Calculated properties

compound & symmetry & case & theory & computed E_g [eV] & lab value \\
\hline
InAlP2 & R3m & - & M11 & 6.79 & In0.5Al0.5P (zincblende random alloy, F-43m): smallest direct gap = 2.6 eV (film, low-temperature optical absorption) \\
MgHg3SeTe3 & Cm & - & HSE06 hybrid DFT & 0.36 & - \\
ZnS & P63mc & +1% uniaxial strain along [1-100] & CAM-B3LYP & 5.96 & unstrained ZnS (sphalerite, F-43m): band gap = 3.6 eV (at Γ) \\
Sr6SeTe3S2 & C2 & on the lattice of Ca6SeTe3S2 & DFT-LDA & 1.18 & - \\
Pb5GeSn4 & I-4m2 & at 4 GPa & HSE06 hybrid DFT & 0.00 & - \\
Cs3Ag3P2 & R-3m & - & DD-RSH-CAM & 2.46 & - \\
MgHgSe2 & P-4m2 & - & vdW-DF-C09 & 0.77 & - \\
Ge5SSe3Te & R3m & - & DFT-LDA & 0.22 & - \\
Cd3Sn3Bi2AsSb3 & Cm & - & HISS & 0.00 & - \\
In2SnPb & I-4m2 & -2% uniaxial strain along [010] & DFT (PBEsol) & 0.00 & - \\
Ba2LaTaO6 & C2/m & - & DSH & 6.32 & - \\
FeSn (iron monostannide) & Cmmm & - & DFT-LDA & 0.00 & FeSn (P6/mmm): band gap = 0 eV (metallic, no gap) \\
Ca2V2O7 (calcium pyrovanadate) & P-1 & +3% uniaxial strain along [010] & r2SCAN meta-GGA & 3.20 & unstrained Ca2V2O7 (P-1): band gap = 2.67 eV (powder, UV-visible absorption edge) \\
wurtzite boron phosphide & - & - & DD-r2SCANH & 1.75 & BP (F-43m): band gap = 2.0 eV (298 K) \\
MgGeN2 & R-3m & - & r2SCAN50 & 6.84 & MgGeN2 (Pna21): band gap = 4.28 eV (film, optical transmittance) \\
LaHfNbO6 & P-31c & - & HSE12+SOC & 5.87 & - \\